SbSBr [Pnma, No. 62] by DD-r2SCANH with spin-orbit coupling => calculated E_g 2.59 eV; vs expt.: band gap = 2.22 eV
NaPd3Sn2 [P6mm, No. 183] by DFT (r2SCAN) => calculated E_g 0.00 eV